Within GGA-PBEsol, Hf₂Cr₃Mn in R3̄m (+2.4% [112̄0] uniaxial strain) is found to have a calculated energy band gap of 0.00 eV. wurtzite SiC (initial structure: wurtzite) was studied in GGA-PBEsol (remark: without LO-TO splitting), where its maximum zone-center phonon frequency (no LO-TO splitting) equals 826 1/cm. In the lab, SiC (3C (zinc blende), F-43m) shows a highest zone-centre phonon of 797.5 cm⁻¹ (292 K, FTIR reflectance). Within HSE, Zr₂CuGe in P4/mmm (at the lattice parameters of Ti₂CuGe) is found to have a wavenumber of the lowest-lying optical phonon at the Brillouin zone centre (negative if imaginary) of 113.2 1/cm. CoCuAl₂ in Imm2 was studied in GAM (remark: doubtful: it relaxed to a cell whose proportions differ from the given one's by over 8%; without LO-TO splitting), where its maximum zone-center phonon frequency (no LO-TO splitting) equals 397 1/cm. Within LAK, Ti₂C in Pbcn is found to have a cell volume per atom of 13.4 Å³ per atom. ordered Hf₀.₅Ti₀.₅Se₀.₇₅S₁.₂₅ in P1 was studied in r2SCAN+rVV10, where its electron effective mass equals 0.62 m0. wurtzite GaAs in P6₃mc was studied in LAK, where its cell volume per atom equals 23.9 Å³ per atom. When GaAs (F-43m) is measured, the volume is 22.59 Å³/atom (diffraction). Within HSE, B20 NiSi in P2₁3 (-1.2% [001] uniaxial strain) is found to have a wavenumber of the lowest-lying optical phonon at the Brillouin zone centre (negative if imaginary) of 84.06 1/cm. Within r²SCAN, ordered LiCl₀.₅I₀.₅ in I4̄2d (biaxially strained by +1.5% in the (001) plane) is found to have a calculated min. direct gap of 5.046 eV. Within r²SCAN, Ba2SrPbS4 in P2/m (remark: doubtful) is found to have an electron effective mass of 0.49 m0. Zr₂Cr₃Ir in R3̄m was studied in r2SCAN+rVV10, where its enthalpy of formation equals -0.18 eV per atom. ZnSe in I4/m was studied in GGA-PBEsol, where its cell volume per atom equals 26.6 Å³ per atom. Experimentally, ZnSe (F-43m) has a volume of 22.76 Å³/atom (diffraction). Within SevenNet-l3i5 (machine-learned potential), MnPtNi₄ in Cmmm (remark: without LO-TO splitting) is found to have a maximum zone-center phonon frequency (no LO-TO splitting) of 243 1/cm. Within HSEsol+SOC, Ru₃RhSn₈ in P422 is found to have a mean density of states in a window of roughly ±0.4 eV centred on EF of 0.393 states/eV per atom. Mo₂N in P3̄1m (at the lattice parameters of V₂N) was studied in GGA-PBEsol, where its wavenumber of the lowest-lying optical phonon at the Brillouin zone centre (negative if imaginary) equals 156.1 1/cm. Pd in Fm-3m was studied in WC, where its cell volume per atom equals 14.7 Å³ per atom. In experiments on it, the volume is 14.75 Å³/atom (diffraction). TiPtPd₂ in P4/mmm was studied in PET-OMAD-S (machine-learned potential), where its elastic constant C44 equals 123.2 GPa, its ν_VRH equals 0.283, its longitudinal wave speed cL in a polycrystal equals 5.107 km s⁻¹, its aggregate shear-wave velocity VS equals 2.810 km s⁻¹ and its θD from elastic constants equals 381.9 K. Within HSE06+BSE, Fr3ScF6 in I4/m is found to have an exciton binding energy (lowest direct state) of 1.747 eV, an optical gap (lowest bright exciton) of 6.372 eV and a n_BSE(589 nm) of 1.612. Within GFN1-xTB (tight binding), In₂Ga₃AlP₆ in Pmm2 is found to have a θD from elastic constants of 348.2 K. Within MS-PBEl, TaW3Si8 in Pmmm is found to have a cell volume per atom of 13.7 Å³ per atom. ordered TiGe₀.₅Si₀.₅ in Amm2 was studied in GGA-PBEsol, where its enthalpy of formation equals -0.44 eV per atom. Within r2SCAN-L, Sc₃Sb₂Se in Immm is found to have an enthalpy of formation of -1.27 eV per atom. Within PET-OMat-S (machine-learned potential), GaAlNSb in Cc is found to have a wavenumber of the lowest-lying optical phonon at the Brillouin zone centre (negative if imaginary) of 95.95 1/cm. Within r²SCAN, CaZnAsF in P4/nmm (remark: doubtful) is found to have a hole effective mass mh* harmonically averaged over directions of 0.393 m0.